Calculations on tetragonal MgAg$_2$TiS$_4$ in I$\bar{4}$, No. 82 with HSE06 yield a volume per atom of 22.8 Å³ per atom. With PBEsol, we obtain for tetragonal CaIrCoSi$_2$ in I$\bar{4}$m2, No. 119 a volume per atom of 15.6 Å³ per atom. Calculations on Mo2RhCo in Pmmm with optB88-vdW yield a volume per atom of 13.9 Å³ per atom. With rev-vdW-DF2, we obtain for monoclinic Pt$_5$PdTe$_{12}$ in C2/m, No. 12 a volume per atom of 26.0 Å³ per atom. With PBEsol, we obtain for monoclinic Ag$_2$Cu$_4$As$_2$Se$_3$S$_5$ in Cm, No. 8 a volume per atom of 20.2 Å³ per atom. Calculations on orthorhombic TaNi$_5$ in Cmmm, No. 65 with PBEsol yield a volume per atom of 11.4 Å³ per atom. With PET-OMAD-S+D3(BJ) (machine-learned potential), we obtain for triclinic Hg$_6$TeS$_5$ in P1, No. 1 a volume per atom of 22.6 Å³ per atom. In the lab, CdO (Fm-3m) shows a volume of 12.95 Å³/atom (diffraction). With HSEsol, we obtain for CdO in Fm-3m a volume per atom of 12.6 Å³ per atom. Calculations on orthorhombic ZrTa$_5$C$_6$ in Cmmm, No. 65 with PBEsol yield a volume per atom of 11.2 Å³ per atom. With PET-OMat-S (machine-learned potential), we obtain for Ta4Pt5 in I4/mmm a volume per atom of 16.5 Å³ per atom. Calculations on AuSnAs in C2 with r2SCAN yield a volume per atom of 25.2 Å³ per atom. In the lab, CaB2SnO6 (R-3) shows a volume of 10.96 Å³/atom (diffraction). With PBEsol, we obtain for dolomite-type CaB$_2$SnO$_6$ a volume per atom of 11.0 Å³ per atom. Calculations on monoclinic EuCa3P2Br2 in #6 with MACE-MPA-0 (machine-learned potential) yield a volume per atom of 28.6 Å³ per atom. Calculations on orthorhombic LaYO$_3$ in Pnma, No. 62 with HSE06 yield a volume per atom of 15.2 Å³ per atom. Calculations on monoclinic ZnHgSe$_2$ in Cm, No. 8 with r2SCAN yield a volume per atom of 26.0 Å³ per atom. Calculations on orthorhombic Zr$_2$Ru$_3$PdSi$_3$ in Amm2, No. 38 with r2SCAN yield a volume per atom of 15.2 Å³ per atom. Calculations on triclinic Rb$_2$InBiBr$_4$Cl$_2$ in P1, No. 1 with PET-MAD-S 1.6 (machine-learned potential) yield a volume per atom of 37.8 Å³ per atom. Measurements on MgS (Fm-3m) find a volume of 17.61 Å³/atom (diffraction). With HSE06, we obtain for MgS in F-43m a volume per atom of 22.7 Å³ per atom. With rev-vdW-DF2, we obtain for monoclinic Mg$_4$Ac$_4$Ge$_4$I$_3$Br in Pm, No. 6 a volume per atom of 32.9 Å³ per atom. Calculations on orthorhombic IrRuRh4Ni2Al8 in Imm2, No. 44 with PBEsol yield a volume per atom of 12.9 Å³ per atom. With MACE-MPA-0 (machine-learned potential), we obtain for rhombohedral Ir$_2$PdNi in R$\bar{3}$m, No. 166 a volume per atom of 13.8 Å³ per atom. Calculations on TaZn in P4/nmm with r2SCAN+D3(BJ)+SOC yield a volume per atom of 16.2 Å³ per atom. With r2SCAN, we obtain for orthorhombic Rb$_4$Cd$_2$PbSn in Amm2, No. 38 a volume per atom of 42.2 Å³ per atom. Calculations on monoclinic ZrSn$_2$S$_2$Se$_4$ in Cm, No. 8 with rVV10 yield a volume per atom of 26.0 Å³ per atom. In the lab, NdCuSi (P63/mmc) shows a volume of 20.01 Å³/atom (diffraction). Calculations on hexagonal NdCuSi in P6$_3$/mmc, No. 194 with MACE-MPA-0 (machine-learned potential) yield a volume per atom of 20.4 Å³ per atom. With PET-OMAD-S (machine-learned potential), we obtain for monoclinic Ga$_4$AlIn$_3$As$_4$Sb$_4$ in Cm, No. 8 a volume per atom of 28.2 Å³ per atom. Calculations on tetragonal MgAg$_2$SnTe$_4$ in I$\bar{4}$2m, No. 121 with HSE06 yield a volume per atom of 33.7 Å³ per atom. Calculations on tetragonal RhAg$_2$Zn$_3$ in P4/mmm, No. 123 with r2SCAN yield a volume per atom of 14.8 Å³ per atom. With r2SCAN+D3(BJ), we obtain for monoclinic Sn$_3$GeS$_4$Se$_2$Te$_2$ in Cm, No. 8 a volume per atom of 26.1 Å³ per atom. Calculations on FrLuS2 in R-3m with HSE06 yield a volume per atom of 28.8 Å³ per atom. Calculations on rhombohedral CaPS$_3$ in R$\bar{3}$, No. 148 with r2SCAN+D4 yield a volume per atom of 23.8 Å³ per atom. With r2SCAN, we obtain for monoclinic Sr$_6$Te$_5$Se in C2/m, No. 12 a volume per atom of 36.6 Å³ per atom.